## Rb2LuInI6 in Fm-3m, No. 225
LDA results
mean electron effective mass: 0.32 electron masses

## Zr2TaRh in Cmmm, No. 65
BEEF-vdW results
volume: 19.2 Å³ per atom

## V3Zn6Al2Ga in C2/m, -2.25% biaxial strain in the (001) plane, other dimensions held
PBEsol+DMFT results
largest lasting moment of a d shell in the paramagnet: 0.285 μB
largest instantaneous moment of a d shell: 1.927 μB
mass enhancement of the quasiparticles: 1.297

## S in Cmcm, No. 63
PET-OMat-S+D3(BJ) (machine-learned potential) results
volume: 22.6 Å³ per atom
experiment: S (Fddd): volume = 25.52 Å³/atom (diffraction)